DFT results

crystal  space group  system  theory  result  observed
Cd₅ZnP₂BiAs  No. 38  -  DFT (PBE)  average DOS within approximately ±0.4 eV of the Fermi level 0.114 states/eV per atom  -
ordered Zr₀.₅Ti₀.₅Si₂  No. 13  -  DFT (PBEsol)  average DOS within approximately ±0.4 eV of the Fermi level 0.364 states/eV per atom  -
Mo₃TiTe₈  No. 6  bismuth-for-tellurium substitution (Bi_{Te}) (site 3 of 8), 12.5% Bi doping  DFT (PBE)  average DOS within approximately ±0.4 eV of the Fermi level 0.563 states/eV per atom  -
rutile IrO₂  -  nitrogen-for-oxygen substitution (N_{O}), 1/16 substitution  rev-vdW-DF2  average DOS within approximately ±0.4 eV of the Fermi level 0.445 states/eV per atom  -
hexagonal Ta₅Si₃  No. 193  -  revTPSS  average DOS within approximately ±0.4 eV of the Fermi level 0.610 states/eV per atom  -
tetragonal FeTe  P4/nmm  -  r2SCAN+rVV10  average DOS within approximately ±0.4 eV of the Fermi level 0.637 states/eV per atom; spin polarization near the Fermi level 1.77 %; max. atomic spin moment m_s 2.714 Bohr magnetons  ordered moment 2 μB (for Fe)
monteponite (CdO)  -  antimony-for-cadmium substitution (Sb_{Cd}), 1/16 substitution  DFT-LDA  average DOS within approximately ±0.4 eV of the Fermi level 0.056 states/eV per atom  -
InZrC₂  No. 10  -  DFT (PBEsol)  average DOS within approximately ±0.4 eV of the Fermi level 0.458 states/eV per atom  -
LaB₂C₂  No. 127  -  DFT (PBE)  average DOS within approximately ±0.4 eV of the Fermi level 0.195 states/eV per atom  -
GaZr₂  No. 140  zinc-for-gallium substitution (Zn_{Ga}), 1/8 substitution  DFT (PBEsol)  average DOS within approximately ±0.4 eV of the Fermi level 1.033 states/eV per atom  -
MoVLi₂O₄  No. 2  -  DFT (r2SCAN)  average DOS within approximately ±0.4 eV of the Fermi level 0.397 states/eV per atom  -
CrLaGe₃  No. 194  -  DFT-LDA  average DOS within approximately ±0.4 eV of the Fermi level 0.473 states/eV per atom; spin polarization near the Fermi level -3.45 %; max. atomic spin moment m_s 1.202 Bohr magnetons  ordered moment 1.25 μB (hexagonal BaNiO3-type, for Cr)